Computed values

compound; space group; system; functional; remark; volume [Å³ per atom]; experimental value
europium(II) hydride; Pnma; biaxially strained by +0.75% in the (001) plane; PBEsol; -; 12.5; unstrained EuH2 (Pnma): volume = 14.20 Å³/atom (diffraction)
In2SbBi; P4mm; -1.2% biaxial strain in the (110) plane; PBE+D3(BJ); -; 28.1; -
Ag1 Cu1 O4; Imma; ε_[010] = -1%, uniaxial; PBE; -; 13.4; -
Ga1 In1 Sb2; R-3m; -; PBE; -; 26.7; -
tetragonal ruthenium sesquisilicide; -; ε_[001] = -4.5%, uniaxial; PBEsol; -; 13.4; unstrained Ru2Si3 (P-4c2): volume = 13.47 Å³/atom (diffraction)
BST50; I4mm; biaxially strained by -2.4% in the (001) plane; rigid-ion Morse (force field); doubtful; 12.2; -
Au1 Li2 Mg3; P-3m1; biaxially strained by -1.5% in the (10-10) plane; PET-OMat-S (machine-learned potential); -; 17.9; -
HfTiS4; I-4m2; -; r2SCAN; -; 21.8; -
magnesium telluride; P6_422; -; PBE; -; 30.4; MgTe (P63mc): volume = 32.42 Å³/atom (diffraction)
Sc2AlGaO6; Cm; at 4 GPa; PBEsol; -; 10.6; -
h-TiAl2; -; -; EAM (force field); -; 17.1; volume = 16.09 Å³/atom (diffraction)
cubic potassium hexafluoromanganate(IV); -; -; MACE-MPA-0 (machine-learned potential); -; 16.6; -
Cr1 F5 Ga1; Immm; biaxially strained by +3% in the (010) plane; PBEsol; -; 13.4; -
Nd1 Rb1 Te2; R-3m; -; SevenNet-l3i5 (machine-learned potential); -; 40.4; volume = 38.70 Å³/atom (diffraction)
Nb2O5; Pmmn; +2.25% biaxial strain in the (010) plane; r2SCAN; -; 14.4; unstrained Nb2O5 (C2/c): volume = 11.91 Å³/atom (diffraction)
BiFeO3; R3m; at 8 GPa; PBEsol; -; 10.9; BiFeO3 (R3c) at ambient pressure: volume = 12.46 Å³/atom (298 K, diffraction)
B1 P2 Sb1; P3m1; -; LDA; -; 17.1; -
Ba2 Ca1 O9 Sn3; Cmmm; -; PBEsol; -; 13.7; -
Ge3 Si3 Ta10; Fmm2; -; LAK; -; 16.6; -
WTiV2O8; Pm; -; WC; -; 10.3; -
Hf2 O8 Si1 Sn1; I-4m2; biaxially strained by +2% in the (001) plane; SevenNet-l3i5 (machine-learned potential); -; 12.5; -
Hg1 S2 Zn1; Cm; ε_[010] = -3%, uniaxial; MACE-MPA-0+D3(BJ) (machine-learned potential); -; 22.3; -
Ga2 In1 N3; P3m1; -; PET-MAD-S 1.6+D3(BJ) (machine-learned potential); -; 12.6; -
galena (lead sulfide); Fm-3m; biaxially strained by +2.25% in the (001) plane; MS2; -; 27.2; unstrained PbS (Fm-3m): volume = 26.15 Å³/atom (diffraction)